First-principles data

ordered Sn₀.₂Ge₀.₈Se (C2/m, No. 12)
functional: GGA-PBEsol
volume: 22.4 Å³/atom

PtCo₂PdNi₄ (P4̄m2, No. 115)
functional: EAM (force field)
volume: 11.8 Å³/atom

Ag₂InF₅ (Cmcm, No. 63)
functional: N12
remark: doubtful
hole mass (harmonic mean over directions): 3.884 m_e

CH₅NSe₂ (Pc, No. 7), at 4 GPa
functional: rVV10
volume: 11.9 Å³/atom

CsNa2TaSe3O (Cm)
functional: r2SCAN meta-GGA
energy of formation: -1.58 eV/atom

AlB₄N₅ (I4̄m2, No. 119)
functional: GGA-PBEsol
mean electron mass: 0.50 m_e

Ga4Al3P6As (R3m), -1% biaxial strain in the (10-10) plane
functional: r2SCAN meta-GGA
mean electron mass: 0.37 m_e

Hf₃Nb₃Pt₂ (Pmm2, No. 25), -4.5% uniaxial strain along [010]
functional: AM05
density of states within about 0.2 eV of the Fermi level: 0.645 states/eV per atom

Ba2Nb5O9 (P4/mmm), +0.75% biaxial strain in the (100) plane
functional: GGA-PBEsol
volume: 13.3 Å³/atom
lab value: unstrained Ba2Nb5O9 (P4/mmm): volume 13.29 Å³/atom (diffraction)

Nb5Ag2 (I4/mmm), +1.2% biaxial strain in the (110) plane
functional: r2SCAN meta-GGA
lattice constant a: 3.360 Å
lattice constant c: 22.37 Å
density: 8.949 g/cm³
mean distance to the nearest neighbour: 2.795 Å
shortest distance from Ag to its first shell of neighbours: 2.797 Å
longest distance from Ag to its first shell of neighbours: 3.360 Å

Co₂Pt₂Ni₃ (C2/m, No. 12), +2.4% uniaxial strain along [010]
functional: r2SCAN meta-GGA
net moment: 1.00 μB/atom

CrFeIr2 (Pmmm), +1% biaxial strain in the (001) plane
functional: GGA-PBEsol
remark: doubtful
longest distance from Cr to its first shell of neighbours: 2.676 Å
strain normal to the (001) plane: -0.431 %